* rock-salt ZnS (Fm-3m): GGA-PBE density ρ 4.879 g/cc, mean distance to the closest neighbouring atom 2.550 Å, unit cell dimension a 5.100 Å, mean Zn-site bond distance (CN = 6) 2.550 Å [measured: ZnS (phase not stated): density 4.1 g/cm³]
* Ti2HfCN2 (P3m1, No. 156): GGA-PBEsol calculated VBM–CBM gap 0.0 eV
* LaYS3 (P3m1, No. 156), +1.2% [0001] uniaxial strain: GGA-PBE (remark: without LO-TO splitting) maximum zone-center phonon frequency (no LO-TO splitting) 280 cm⁻¹
* Sr2MgWO6 (P4/mbm): r²SCAN density ρ 6.276 g/cc, mean distance to the closest neighbouring atom 2.055 Å, unit cell dimension a 5.546 Å, length of lattice vector c 8.247 Å
* PbFI, 2D sheet: GGA-PBE calculated VBM–CBM gap 2.3 eV
* SnGeO3 (C2/m, No. 12), (001) in-plane biaxial strain of +0.75%: r²SCAN+rVV10 calculated VBM–CBM gap 0.8 eV
* FeCoO2 (P4/mmm), +0.75% biaxial strain in the (001) plane: GGA-PBEsol (remark: not the ground state) magnetization M 1.7 μB per atom
* Si3Sb4 (P63/m, No. 176): GGA-PBE cell volume per atom 33 Å^3/atom
* Se (P3121, No. 152): PBE+D3(BJ) m_e* 0.10 mₑ
* Li2ZrSeO6 (R3, No. 146): r²SCAN cell volume per atom 10 Å^3/atom
* Ga2ScAlO6 (R3, No. 146), ordering with R3 symmetry, 12% of pairs unlike: r²SCAN (remark: doubtful: it includes the strain energy of another functional's geometry) E_rel (reference: R3 ordering, 75% unlike pairs) 5.087 meV atom⁻¹
* ordered Sc0.25In0.75N (Cm, No. 8): LDA density ρ 6.255 g/cc, mean distance to the closest neighbouring atom 2.109 Å, unit cell dimension a 12.69 Å, cell length b 3.503 Å, length of lattice vector c 6.048 Å, lattice parameter β (conventional cell) 118.4 deg
* LaScO3 (P3m1): GGA-PBE E_form -3.3 eV/atom
* MgZnO2 (P3m1), +1% biaxial strain in the (0001) plane: WC cell volume per atom 12 Å^3/atom
* MnP-type NiSi, (001) in-plane biaxial strain of -1.6%: PET-OMat-S (machine-learned potential) strain energy 5.290 meV atom⁻¹, average in-plane normal stress (+ tensile, − compressive) -4.445 GPa
* Ta5NbC6 (Pmmm, No. 47), (001) in-plane biaxial strain of -3%: GGA-PBE longest center-to-vertex distance in the C coordination polyhedron 2.239 Å, out-of-plane strain normal to (001) 1.833 %
* CoNi3Si8 (P4/mmm, No. 123), (001) in-plane biaxial strain of +1%: GGA-PBE mean density of states in a window of roughly ±0.4 eV centred on E_F 0.220 states/eV per atom, strain energy 1.437 meV atom⁻¹, average in-plane normal stress (+ tensile, − compressive) 1.901 GPa
* anatase TiO2: GGA-PBE ΔE relative to the rutile structure -27.54 meV atom⁻¹
* ordered CdSe0.5Te0.5 (Pmmn, No. 59): r²SCAN+rVV10 cell volume per atom 25 Å^3/atom
* La4RhNi6Sb6 (Im-3m): GGA-PBE magnetization M 0.0 μB per atom
* ordered Hg0.25Zn0.75Se (P3m1, No. 156): PBE0@PBE calculated lowest direct bandgap 1.820 eV
* TaCoTi (P3m1, No. 156): GGA-PBE magnetization M 0.2 μB per atom
* ScCo4Si (P-6m2, No. 187), (0001) in-plane biaxial strain of -2.4%: PET-OMat-S (machine-learned potential) cell volume per atom 12 Å^3/atom
* wurtzite AlP (P63mc, No. 186): GGA-PBE cell volume per atom 21 Å^3/atom
* TiNbN2 (P4/mmm, No. 123), -0.8% [001] uniaxial strain: GGA-PBEsol unit cell dimension a 3.050 Å, length of lattice vector c 4.256 Å, density ρ 7.080 g/cc, mean distance to the closest neighbouring atom 2.128 Å, smallest first-neighbour distance of titanium 2.128 Å, longest center-to-vertex distance in the Ti coordination polyhedron 2.156 Å
* Ga2AlAs3 (Imm2), +1.6% uniaxial strain along [010], other dimensions held: PET-OMat-S (machine-learned potential) (remark: without LO-TO splitting) maximum zone-center phonon frequency (no LO-TO splitting) 338 cm⁻¹
* NiAs-type IrSn: MACE-MPA-0 (machine-learned potential) cell volume per atom 20 Å^3/atom [measured: volume 19.05 Å³/atom (diffraction)]
* MgHfO3 (P4mm, No. 99): GW (G0W0@PBE) calculated VBM–CBM gap 3.4 eV
* ScNbP2Cl2 (P-6m2, No. 187): PBE+D3(BJ) density ρ 3.977 g/cc, mean distance to the closest neighbouring atom 2.599 Å, unit cell dimension a 3.112 Å, length of lattice vector c 13.47 Å, mean P-site bond distance (CN = 9) 2.966 Å
* ordered InGa0.5Al0.5S3 (R3, No. 146): GGA-PBE density ρ 4.218 g/cc, mean distance to the closest neighbouring atom 2.461 Å, unit cell dimension a 6.383 Å, length of lattice vector c 17.36 Å, mean S-site bond distance (CN = 4) 2.566 Å
* TiSiC2 (Cm, No. 8): AM05 calculated lowest direct bandgap 0.985 eV
* ScSb2FeO6 (R3m, No. 160): GGA-PBE magnetization M 0.5 μB per atom